Computed values

Nb2Pt2GaAl in P-4m2 / HSE06 (remark: without LO-TO splitting) / highest zone-center phonon 327 cm⁻¹
tetragonal LuLiF4 / r2SCAN (remark: without LO-TO splitting) / highest zone-center phonon 488 cm⁻¹
half-Heusler TiIrAs in F-43m / r2SCAN (remark: without LO-TO splitting) / highest zone-center phonon 257 cm⁻¹
NbP3O10 in No. 2 / r2SCAN (remark: without LO-TO splitting) / highest zone-center phonon 1365 cm⁻¹
TaOCl3 in No. 136 / r2SCAN (remark: without LO-TO splitting) / highest zone-center phonon 458 cm⁻¹
PbBe2P2O8 in No. 14 / r2SCAN+rVV10 (remark: without LO-TO splitting) / highest zone-center phonon 1191 cm⁻¹
Au2Se in No. 224 / r2SCAN (remark: without LO-TO splitting) / highest zone-center phonon 271 cm⁻¹
MoVNaO6 in No. 8 / r2SCAN (remark: without LO-TO splitting) / highest zone-center phonon 998 cm⁻¹
KNO in C2/m / r2SCAN (remark: without LO-TO splitting) / highest zone-center phonon 1359 cm⁻¹
rock-salt BaO in Fm-3m / PBEsol (remark: without LO-TO splitting) / highest zone-center phonon 77 cm⁻¹; vs experimental value: highest zone-centre phonon = 146 cm⁻¹ (infrared TO mode)
CdHfF6 in Fm-3m / r2SCAN (remark: without LO-TO splitting) / highest zone-center phonon 667 cm⁻¹
SnCdK2S4 in No. 82 / r2SCAN (remark: without LO-TO splitting) / highest zone-center phonon 353 cm⁻¹